First-principles data

[HSE06] InGaN2 in Pmc21, No. 26: calculated band gap = 1.61 eV; vs measured: In0.5Ga0.5N (alloy, wurtzite, P63mc): band gap 1.75 eV (film, 295 K, optical absorption)
[r2SCAN] SrAgPdGe2 in I-4m2, No. 119: volume = 20.6 Å³/atom